Task: estimate the DFT-r2SCAN result for MnCo$_{10}$Al$_9$ (I4/m).
Answer: volume per atom 11 Å^3/atom

Q: What does r2SCAN+rVV10 give for SO$_3$ (P2$_1$/c)?
A: The volume per atom is 13 Å^3/atom.
In the lab, it shows a volume of 13.78 Å³/atom (diffraction).

Task: estimate the r2SCAN+rVV10 result for LuSb3Se6 (P21/c, monoclinic).
Answer: volume per atom 28 Å^3/atom

Q: What does DFT-r2SCAN give for Sr$_2$VO$_3$N (P2$_1$/c)?
A: The volume per atom is 15 Å^3/atom.

Q: What does DFT-r2SCAN give for TlBi$_2$GaO$_6$ (Pcc2)?
A: The volume per atom is 15 Å^3/atom.

Task: estimate the DFT-r2SCAN result for RbSnP (P6$_3$mc).
Answer: volume per atom 32 Å^3/atom

Q: What does DFT-PBEsol give for Ni4Cu14Be16TlBi (P4mm)?
A: The volume per atom is 11 Å^3/atom.

Q: What does r2SCAN+rVV10 give for Dy6H8O3Cl4 (P3m1)?
A: The volume per atom is 14 Å^3/atom.

Q: What does DFT-r2SCAN give for Li4RhH4F (I4/m)?
A: The volume per atom is 10 Å^3/atom.

Task: estimate the DFT-r2SCAN result for Sc$_3$HfC$_2$ (P$\bar{3}$m1).
Answer: volume per atom 17 Å^3/atom

Q: What does DFT-r2SCAN give for NiZn (Cmcm)?
A: The volume per atom is 12 Å^3/atom.
Measurements on NiZn (Pm-3m) find a volume of 12.30 Å³/atom (diffraction).

Task: estimate the DFT-PBEsol result for Na$_2$LaO(PO$_4$) (Pna2$_1$).
Answer: volume per atom 14 Å^3/atom

Q: What does DFT-r2SCAN give for Hf$_2$Zr$_3$N$_4$ (P$\bar{3}$m1)?
A: The volume per atom is 13 Å^3/atom.

Task: estimate the DFT-r2SCAN result for TiRhAs (Pnma).
Answer: volume per atom 15 Å^3/atom
Measurements on TiRhAs (Pnma) find a volume of 14.88 Å³/atom (diffraction).

Q: What does r2SCAN+rVV10 give for Cu$_2$CdSiS$_4$ (Pc)?
A: The volume per atom is 19 Å^3/atom.
Experimentally, Cu2CdSiS4 (Pmn21) has a volume of 19.24 Å³/atom (diffraction).

Q: What does DFT-r2SCAN give for RaIrGa$_4$ (Pmma)?
A: The volume per atom is 22 Å^3/atom.